Simulation summary

| Formula | Symmetry | Case | experiment | Method | Remark | Result |
|---|---|---|---|---|---|---|
| SiP | I4mm | lattice fixed to that of GeP | - | PBEsol | - | resistivity times mean free path, ρλ (in the basal plane) 8.015 10⁻¹⁶ Ω m²; resistivity times mean free path, ρλ (along c) 60.04 10⁻¹⁶ Ω m² |
| SiS2 | P6322 | - | SiS2 (I-42d): volume 21.34 Å³/atom (diffraction) | r2SCAN | - | volume 28 Å³ per atom |
| Zr3SSe5 | P3m1 | 2 GPa | - | GFN1-xTB (tight binding) | doubtful: it relaxed to a cell whose proportions differ from the given one's by over 8% | lowest optical phonon at the zone centre (negative if imaginary) 22.96 cm⁻¹ |
| In4AlP3As2 | R3m | - | - | PBEsol | - | transverse speed of sound in a polycrystal 2.571 km/s; elastic Debye temperature 290.6 K |
| InAl4NAs4 | R3m | on the lattice of InGa4NAs4 | - | PBEsol | - | lowest optical phonon at the zone centre (negative if imaginary) 42.92 cm⁻¹ |
| Ca2SnGeS4 | P2/m | lattice fixed to that of Ca2SnGeSe4 | - | B3LYP | - | lowest optical phonon at the zone centre (negative if imaginary) -124.5 cm⁻¹ |
| AgAlS2 | P63/mmc | - | AgAlS2 (I-42d): band gap 3.13 eV (single crystal, room-temperature gap) | HSE06 | - | calculated band gap 2.6 eV |
| Mg2STe | I-42d | - | - | PET-OMat-S (machine-learned potential) | - | formation energy -1.1 eV per atom |